orthorhombic YNi2B2 (space group Fddd, orthorhombic), [001] axis strained by +2%, remaining dimensions unchanged | PBEsol | calculated band gap: 0.00 eV
tetragonal CaAgAs (space group I41md, tetragonal) | LDA | volume: 21.9 Å³/atom; vs experiment: CaAgAs (P-62m): volume 21.32 Å³/atom (diffraction)
SrCaAg2O4 (space group C2/m) | r²SCAN | calculated band gap: 0.45 eV
trigonal CsLiAgF6 (space group P-31c, trigonal) | mBEEF (remark: doubtful: the average over energy may be far from the value at the Fermi level itself, and can even change the other way) | density of states within about 0.4 eV of the Fermi level: 0.605 states/eV per atom
cubic AgIn (space group Pm-3m, cubic) | TPSS | energy of formation: 0.04 eV/atom
rhombohedral RbCuF6 (space group R-3, rhombohedral) | B1WC | calculated smallest direct gap: 2.546 eV
trigonal H8TiAs2F6 (space group P-3m1, trigonal) | SevenNet-l3i5+D3(BJ) (machine-learned potential) (remark: doubtful: it relaxed to a cell whose proportions differ from the given one's by over 8%) | volume: 10.7 Å³/atom
hexagonal SnTe2 (space group P63mc, hexagonal) | MACE-MPA-0 (machine-learned potential) (remark: doubtful: it includes the strain energy of another functional's geometry) | energy of formation: -0.13 eV/atom